Computed values

PdAgF4 [C2/m] by GGA-PBEsol -> formation energy -1.14 eV/atom
Sr2YSbO6 [P21/c], (010) facet, slab thickness = 8.8 Å by HSE06 -> electron affinity 2.73 eV
SrTiIr [P4/nmm], (100) facet, slab thickness = 10.7 Å by LDA -> work function 2.43 eV
Fe2AlB2 [Cmmm] by TM -> density of states within about 0.4 eV of the Fermi level 0.352 states/eV per atom, spin polarisation near the Fermi level -3.34 %, largest spin moment on one atom 1.346 μB; vs expt.: ordered moment 1 μB (orthorhombic AlFe2B2 type, powder, for Fe, magnetometry)
ScZn2BiO6 [R3], In substituting for Zn (site 2 of 2), 1 in 8 by r²SCAN (remark: doubtful) -> net spin moment of the cell 0.343 μB, largest spin moment on one atom 0.018 μB
Fe4Co5 [I4/mmm] by LDA -> calculated band gap 0.00 eV
Tc2P3, film, in (100) orientation,, film thickness ~10 Å by optB86b-vdW -> work function 5.21 eV
Ba4As2O [I4mm] by SCAN+rVV10 -> calculated band gap 0.95 eV
Pd6CuIn [P4/mmm], zinc on the palladium site (next to 2 Cu, 2 In and 8 Pd), 1/24 substitution by r²SCAN -> lattice constant c 7.866 Å, mean distance from the doped site to its 12 nearest neighbours 2.743 Å, change in volume per atom -0.198 %
VPt4Pd2 [C2/m], neutral Pd-on-Pt antisite (next to 4 Pd, 6 Pt and 2 V), 28-atom cell by r²SCAN -> density of states within about 0.4 eV of the Fermi level 0.963 states/eV per atom
Mg3Gd2Ni2 [Cmmm], (110) surface, 7.6 Å film by HISS -> work function 3.31 eV
SrCoSeO6 [P312] by r2SCAN+rVV10 -> density of states within about 0.2 eV of the Fermi level 0.429 states/eV per atom, spin polarisation near the Fermi level -100 %, largest spin moment on one atom 0.656 μB
L12 ZrAl3 [Pm-3m], lutetium on the zirconium site, 1/8 substitution by r²SCAN -> substitution energy 0.23 eV
TiNb2Ga2, film, in (100) orientation,, thickness ≈ 14 Å, indices referred to the ordered cell, Ge substituted for the outermost Ga by GGA-PBEsol -> net magnetic moment 0.14 μB/atom
Mo2O3, film, in (10-11) orientation,, ca. 10 Å thick, outermost oxygen exchanged for sulfur by HSE06 -> density of states within about 0.2 eV of the Fermi level 0.199 states/eV per atom
FeSb2O6 [P42/mnm], neutral O vacancy (site 1 of 2), 36-atom cell, from the pure elements by HSE06 (remark: doubtful: it includes the strain energy of another functional's geometry) -> formation energy 4.04 eV
HBiSe2O6 [Cc], sheet, 2 layers by LDA (remark: doubtful) -> ionization energy 6.21 eV
SrGeF6 [R-3], neutral interstitial fluorine, 32-atom cell, μ_i = μ_i(pure element) by r²SCAN -> formation energy 0.57 eV
Ru7CoAl8 [Cmmm], neutral cobalt antisite on the aluminum site (next to 8 Ru), 32-atom cell, μ_i = μ_i(pure element) by r²SCAN -> formation energy 1.85 eV
Ga2AlN2P [C2] by GGA-PBEsol (remark: doubtful: it relaxed to a cell whose proportions differ from the given one's by over 8%) -> density of states within about 0.4 eV of the Fermi level 0.074 states/eV per atom
Ti3AuH3 [Pm-3n], W substituting for Ti, 1 in 12 by MS0 (remark: doubtful: it includes the strain energy of another functional's geometry) -> substitution energy 1.93 eV
Zr4AlC3 [P63/mmc], neutral C-on-Al antisite, 48-atom cell by r²SCAN -> density of states within about 0.4 eV of the Fermi level 0.247 states/eV per atom
PtZn4Ag4 [Cm] by GGA-PBEsol -> formation energy -0.13 eV/atom
ScIrGa2 [Cmcm], (110) facet, slab thickness = 11.5 Å by r2SCAN+rVV10 -> work function 3.60 eV